{"formula": "GeSn2S3Se3", "case": "sheet", "xc": "r2SCAN meta-GGA", "CBM effective mass [m_0]": 0.33}
{"formula": "Mn2BiSbO6", "sg": "R3, #146", "xc": "HSE06 hybrid DFT", "theoretical Eg [eV]": 0.0}
{"formula": "Y2Ba3S6", "sg": "I4/mmm, #139", "case": "+1.12% shear, axes [100] and [001]", "xc": "DFT (PBE)", "strain energy [meV atom⁻¹]": 0.123, "shear stress σs [GPa]": 0.113}
{"formula": "Zn2SiO4 phase II", "xc": "r2SCAN meta-GGA", "V/N [Å3/atom]": 11, "lab value": "Zn2SiO4 (R-3): volume = 12.42 Å³/atom (diffraction)"}